Simulation summary

- Sr2AlIrO6 (Fm-3m): r²SCAN formation energy from the elements -2.47 eV per atom
- HoOCl (P4/nmm): r²SCAN formation energy from the elements -3.45 eV per atom; vs experiment: formation enthalpy -239.2 kcal/mol, or -3.458 eV/atom (298 K)
- Zn2Pt3O8 (R3m): r²SCAN formation energy from the elements -0.88 eV per atom
- V5Si2P2 (Cmce): GGA-PBEsol formation energy from the elements -0.69 eV per atom
- Pt2Al (I4/mmm): r²SCAN formation energy from the elements -0.87 eV per atom; vs experiment: Pt2Al (Pmma): formation enthalpy -264 kJ/mol (quoted from the de Boer 1988 and Pretorius 1991 compilations)
- InSeBr (P21/c): HSE06+D3 formation energy from the elements -0.79 eV per atom
- Sm2O3 (C2/m): r²SCAN formation energy from the elements -3.72 eV per atom; vs experiment: formation enthalpy -1823 kJ/mol, or -3.779 eV/atom (monoclinic, 298 K)
- Ni9O13 (C2/m): r²SCAN+U formation energy from the elements -0.97 eV per atom